Computed values

According to DD-RSH-CAM, Er_Mo in scheelite-type CaMoO4 (space group I41/a, tetragonal) (site fraction 1/8) (remark: doubtful) has a theoretical widest gap near the Fermi level of 2.481 eV. Experiment gives undoped CaMoO4 (I41/a) a band gap of 4.76 eV (single crystal, optical absorption edge).
According to hybrid DFT (HSE06), BaSrCo4O6 (space group C2/m) has a volume of 14.0 Å³/atom.
At the MACE-MPA-0 (machine-learned potential) level, Au1 In2 Ni1 Pd1 (space group P3m1, trigonal) shows a shear modulus (Hill average) of 34.89 GPa, a Young's modulus (Hill average) of 93.79 GPa, an elastic constant C11 of 143.1 GPa, an elastic constant C12 of 87.39 GPa, an elastic constant C13 of 61.24 GPa and an elastic constant C33 of 199.8 GPa.
According to DFT (PBEsol), neutral Bi_Sn in Bi1 N2 Sc4 Sn1 (space group P-6m2, hexagonal) (relative to the pure elements, supercell of 32 atoms) has a formation energy of 0.44 eV.